Simulation summary

compound	space group	method	result	observed
sodium thallium manganese chloride (NaTl3Mn2Cl8)	P-3m1	r2SCAN+U+rVV10 shifted to the HSE06 gap	static index of refraction (electronic only) 1.85; optical permittivity ε_opt 3.41; n(589 nm) 1.89; birefringence Δn at long wavelengths 0.095; optical birefringence at 589 nm 0.105; Vd 27	-
C9H7CrO3	P-1	r2SCAN+rVV10 shifted to the HSE06 gap	static index of refraction (electronic only) 1.95; optical permittivity ε_opt 3.82; n(589 nm) 2.07; birefringence Δn at long wavelengths 0.085; optical birefringence at 589 nm 0.198; Vd 8.3	-
AlOF	Pmmn	r2SCAN+rVV10 shifted to the HSE06 gap	static index of refraction (electronic only) 1.53; optical permittivity ε_opt 2.35; n(589 nm) 1.54; birefringence Δn at long wavelengths 0.029; optical birefringence at 589 nm 0.030; Vd 110	-
BaCa2ZnO4	Cmcm	r2SCAN shifted to the HSE06 gap	static index of refraction (electronic only) 1.89; optical permittivity ε_opt 3.57; n(589 nm) 1.92; birefringence Δn at long wavelengths 0.027; optical birefringence at 589 nm 0.029; Vd 37	-
C6H4AgNO2	P21/c	r2SCAN+rVV10 shifted to the HSE06 gap	static index of refraction (electronic only) 1.87; optical permittivity ε_opt 3.49; n(589 nm) 1.92; birefringence Δn at long wavelengths 0.324; optical birefringence at 589 nm 0.358; Vd 24	-
MnTi(BO3)2	R-3	r2SCAN+U shifted to the HSE06 gap	static index of refraction (electronic only) 2.02; optical permittivity ε_opt 4.09; n(589 nm) 2.10; birefringence Δn at long wavelengths 0.072; optical birefringence at 589 nm 0.067; Vd 15	-
lanthanum tantalum oxide (LaTaO4)	Pbca	r2SCAN shifted to the HSE06 gap	static index of refraction (electronic only) 2.10; optical permittivity ε_opt 4.40; n(589 nm) 2.15; birefringence Δn at long wavelengths 0.043; optical birefringence at 589 nm 0.050; Vd 32	LaTaO4 (monoclinic P21/c): electronic permittivity = 4.63 (ceramic, 300 K, infrared reflectivity fit)
barium chromium fluoride (BaCrF4)	C2/m	r2SCAN+U shifted to the HSE06 gap	static index of refraction (electronic only) 1.51; optical permittivity ε_opt 2.27; n(589 nm) 1.52; birefringence Δn at long wavelengths 0.009; optical birefringence at 589 nm 0.010; Vd 62	-
lanthanum actinium chromium oxide (LaAcCr2O8)	I-4m2	r2SCAN+U shifted to the HSE06 gap	static index of refraction (electronic only) 2.00; optical permittivity ε_opt 4.01; n(589 nm) 2.07; birefringence Δn at long wavelengths 0.139; optical birefringence at 589 nm 0.126; energy at which direct absorption first reaches 1 per micrometre 2.36 eV	-
RaNiF4	Cmc21	r2SCAN+U shifted to the HSE06 gap	static index of refraction (electronic only) 1.58; optical permittivity ε_opt 2.51; n(589 nm) 1.59; birefringence Δn at long wavelengths 0.016; optical birefringence at 589 nm 0.018; Vd 77	-
potassium copper plutonium sulfide (KCuPu2S4)	Cmcm	r2SCAN shifted to the HSE06 gap	static index of refraction (electronic only) 2.62; optical permittivity ε_opt 6.85; n(589 nm) 3.10; birefringence Δn at long wavelengths 0.208; optical birefringence at 589 nm 1.240; energy at which direct absorption first reaches 1 per micrometre 1.47 eV	-
Cs3Zr7BCl20	R-3c	r2SCAN+rVV10 shifted to the HSE06 gap	static index of refraction (electronic only) 2.23; optical permittivity ε_opt 4.96; n(589 nm) 2.38; birefringence Δn at long wavelengths 0.017; optical birefringence at 589 nm 0.025; energy at which direct absorption first reaches 1 per micrometre 1.94 eV	-